Crystal & Space group & Case & Functional & Remark & Result & experiment \\
\hline
Al$_{2}$LuLaO$_{6}$ & I-42m & (001) in-plane biaxial strain of +1% & PBE+D4 & - & directionally averaged hole effective mass (harmonic mean) 1.136 m_0 & - \\
sphalerite-type CdSe & - & - & Stillinger-Weber (force field) & - & modulus of rigidity (Hill average) 31.25 GPa; Hill Young's modulus E$_{H}$ 78.48 GPa; E − E$_{WZ}$ 0.00 meV/atom & CdSe (F-43m): Young's modulus = 53 GPa (film, on GaSb (211)B substrate, nanoindentation); CdSe (P63mc): shear modulus = 15.29 GPa (polycrystal, 295 K, from pulse-echo speeds of sound) \\
L10 CoNi & - & - & WC & - & calculated bandgap energy 0.00 eV & - \\
ordered Ge$_{0.375}$Sn$_{0.375}$Si$_{0.25}$ & Cm & 3 GPa & PBE & - & lattice parameter a 10.35 Å; length of lattice vector b 4.195 Å; c lattice constant 10.09 Å; ρ$_{calc}$ 4.776 g/cm³; average nearest-neighbor distance 2.483 Å; shortest Sn nearest-neighbour distance 2.562 Å & - \\
YI3 & - & sheet, on the lattice of SbI3 & PET-MAD-S 1.6 (machine-learned potential) & without LO-TO splitting & ω$_{max}$(Γ) 201 cm-1 & - \\
WSSe & P-6m2 & (0001) in-plane biaxial strain of -1% & vdW-DF-cx & - & volume per atom 18.7 Å3/atom & - \\
B$_{5}$N$_{4}$P & R3m & - & PET-MAD-S 1.6 (machine-learned potential) & - & C$_{44}$ 265.1 GPa & - \\
Al4As3P & P-43m & - & SCAN & - & directionally averaged hole effective mass (harmonic mean) 0.283 m_0; modulus of rigidity (Hill average) 45.73 GPa; Hill Young's modulus E$_{H}$ 114.9 GPa; C$_{11}$ 118.6 GPa; C$_{12}$ 58.29 GPa & - \\
Ba$_{2}$CsPCl$_{2}$ & P-6m2 & - & PBE0 & - & calculated bandgap energy 2.58 eV & - \\
LuHf2Zr & Pmm2 & - & PBEsol & - & transverse acoustic velocity v$_{T}$ in polycrystalline form 2.212 km/s; θ$_{D}$^el 257.5 K & - \\
Cu2MnTlF7 & C2/c & - & PBE+U & - & largest single-site spin moment (m$_{max}$) 4.590 μB & - \\
Ti$_{2}$ScYO$_{6}$ & P2$_{1}$/c & - & PBEsol & - & formation energy from the elements -3.15 eV/atom & - \\
beta′-ZnAu & - & 5 GPa & PBEsol & - & lattice parameter a 3.092 Å; ρ$_{calc}$ 14.74 g/cm³; average nearest-neighbor distance 2.677 Å; shortest Zn nearest-neighbour distance 2.677 Å; longest Zn–neighbour distance in the first coordination sphere 2.677 Å; volumetric strain -3.108 % & ZnAu (Pm-3m) at ambient pressure: a = 3.147 Å (diffraction) \\
PbGe$_{3}$ & P3m1 & - & LDA & doubtful: differences from other cells or methods may come from unequal k-meshes, smearings or other settings & min. optical phonon freq. at Γ (imag. as negative) 24.64 cm-1 & - \\
In4SbAs3 & P-43m & +3% biaxial strain in the (001) plane & HSEsol & doubtful: the step to a band edge, which was taken from another method's bands, may not hold here & calculated bandgap energy 0.00 eV & - \\
Zn$_{2}$SbBr & P3m1 & uniaxial strain ∥ [1-100]: +2% & PBE+D3(BJ) & - & average transverse strain -0.774 % & - \\
ordered BiTe$_{0.25}$Se$_{0.75}$ & R-3m & - & GFN1-xTB (tight binding) & without LO-TO splitting & ω$_{max}$(Γ) 167 cm-1 & - \\
NiTi & P4/nmm & - & PBEsol & - & formation energy from the elements -0.32 eV/atom & NiTi (B2, Pm-3m): formation enthalpy = -68 kJ/mol \\
PbZnPdRu & P4mm & (001) in-plane biaxial strain of +1.6% & PET-MAD-S 1.6 (machine-learned potential) & without LO-TO splitting & ω$_{max}$(Γ) 184 cm-1 & - \\
ordered In$_{0.6}$Ga$_{0.4}$P & I-4m2 & uniaxial strain ∥ [100]: +2.4% & PET-MAD-S 1.6 (machine-learned potential) & - & volume per atom 23.7 Å3/atom & - \\
Ti$_{2}$BiLiO$_{6}$ & Pmm2 & uniaxially strained by +2.4% along [100], zero transverse strain & SevenNet-0 (machine-learned potential) & - & E(ε) − E(0) 3.452 meV/atom; uniaxial normal stress (compression negative) 3.335 GPa & - \\
VReS2Se2 & P3m1 & - & PBE+D3(BJ) & - & ρ$_{calc}$ 7.251 g/cm³; average nearest-neighbor distance 2.404 Å; lattice parameter a 3.203 Å; c lattice constant 11.83 Å; average nearest-neighbor distance at the 6-coordinate V site 2.397 Å & - \\
PdRuCo$_{2}$Si$_{8}$ & Pmm2 & - & MACE-MPA-0 (machine-learned potential) & - & min. optical phonon freq. at Γ (imag. as negative) 69.75 cm-1 & - \\
ordered Ru$_{2}$Ge$_{0.5}$Si$_{0.5}$ & P-6m2 & - & PBEsol & - & formation energy from the elements -0.05 eV/atom & - \\
ordered In$_{0.25}$Al$_{0.75}$As & Pm & 0.5 GPa & HSE06@PBE & - & calculated smallest direct gap 1.998 eV & - \\
NaLi5P2 & P3m1 & -2% biaxial strain in the (0001) plane & PBEsol & - & static dielectric constant κ 11.6 & - \\
CoTlO$_{2}$ & Pna2$_{1}$ & - & r2SCAN & - & net magnetization 0.00 μB/atom & - \\
SnCu$_{3}$ & P6$_{3}$/mmc & uniaxial strain ∥ [1-100]: +3% & MACE-MPA-0 (machine-learned potential) & - & volume per atom 14.6 Å3/atom & unstrained SnCu3 (Cmcm): volume = 14.27 Å³/atom (293 K, diffraction) \\
Sn$_{3}$Pb$_{3}$S$_{5}$Se & Cm & (001) in-plane biaxial strain of -3% & PET-OMat-S (machine-learned potential) & - & volume per atom 26.2 Å3/atom & - \\
In$_{4}$PN$_{3}$ & P-43m & - & PBE+D3(BJ) & doubtful & modulus of rigidity (Hill average) 38.78 GPa; Hill Young's modulus E$_{H}$ 103.5 GPa; C$_{11}$ 135.3 GPa; C$_{12}$ 87.92 GPa; C$_{44}$ 53.94 GPa; Hill-averaged Poisson ratio 0.334 & - \\
GeSi$_{5}$ & Imm2 & 2 GPa & PBEsol & - & calculated bandgap energy 0.42 eV & - \\
Hf & Fm-3m & - & PBEsol & - & density of states within about 0.2 eV of the Fermi energy 1.425 states/eV per atom; Fermi velocity averaged over the Fermi surface 4.784 10⁵ m/s; modulus of rigidity (Hill average) 47.50 GPa; Hill Young's modulus E$_{H}$ 124.5 GPa; C$_{11}$ 148.0 GPa; C$_{12}$ 90.32 GPa & Hf (P63/mmc): shear modulus = 55.8 GPa (single crystal, Hill average of measured single-crystal constants), Young's modulus = 141 GPa (293 K) \\